ordered Mg0.5Cd0.5Te in No. 164
functional: DFT-HSE06
theoretical least direct gap: 2.00 eV
theoretical band gap with spin-orbit coupling: 0.34 eV

MgAl28O42 in P3
functional: G0W0 from r2SCAN
theoretical least direct gap by G0W0 with spin-orbit coupling: 5.81 eV
theoretical excess of the least direct gap over the band gap by G0W0 with spin-orbit coupling: 0.00 eV

Ca2PaRu2 in No. 139
functional: DFT-r2SCAN
formation energy: -0.28 eV/atom

wurtzite-derived zinc antimony nitride in No. 36
functional: the study of doping limits (r2SCAN, against HSE06's band edges)
p-type doping limit above the valence-band top: 1.04 eV
n-type doping limit below the conduction-band bottom: -0.86 eV

Li7AsO2(210) surface in No. 227
functional: DFT-r2SCAN
remark: perhaps lowered by a distortion
surface energy: 0.45 J/m2

Mg4InPTe4 in Cmc21, carriers: holes
functional: DFT-HSE06
hole mass in HSE06, in the lightest direction: 0.74 mₑ
hole mass in HSE06, in the heaviest direction: 1.25 mₑ
assured density-of-states mass of the holes in HSE06: 1.08 mₑ
complexity factor of the holes in HSE06: 1.1
assured complexity factor of the holes in HSE06: 1.1
least vertical distance from the holes' band to the next, near its edge, in HSE06: 0.02 eV

Fe4Ir3Al in Immm
functional: DFT-r2SCAN
shear modulus: 109 GPa
Young's modulus: 281 GPa

Ti22Ta2O49 in No. 25
functional: r2SCAN+U
density: 4.39 g/cm³
energy above competing phases: 28 meV/atom

Ag2ZnBr2Cl2 in No. 216
functional: a hybrid's calculation of manganese's light (HSE06 ΔSCF on r2SCAN+U's structure, scaled to measurement)
energy of Mn²⁺'s emission: 2.4 eV

CuTaO3 in C2/m
functional: DFT-r2SCAN
formation energy: -2.27 eV/atom

BeO in P63mc, interstitial Na
functional: r2SCAN, against HSE06's band edges
defect's donor level, below the conduction-band bottom: 1.67 eV
defect's acceptor level, above the valence-band top: 7.88 eV
defect's deepest level, from the nearer band edge: 1.67 eV

BiZr8Te15 in No. 6
functional: DFT-r2SCAN
shear modulus: 15 GPa
Young's modulus: 36 GPa